First-principles data

compound & symmetry & system & method & result & experiment \\
\hline
Au3NbTe4 & P-43m & - & PET-MAD-S 1.6+D3(BJ) (machine-learned potential) & cell volume per atom 29.5 Å^3/atom & - \\
wurtzite AlN & P63mc & - & PBEsol & cell volume per atom 10.5 Å^3/atom & volume = 10.43 Å³/atom (diffraction) \\
Ta2CN & P3m1 & -1% biaxial strain in the (0001) plane & LDA & near-Fermi-level density of states (DOS, window half-width ≈ 0.2 eV) 0.593 states/eV per atom; average vF 3.532 10⁵ m/s & - \\
BaSbAsO6 & P312 & - & r2SCAN & lowest zone-center optical phonon frequency (negative if imaginary) 93.96 1/cm & - \\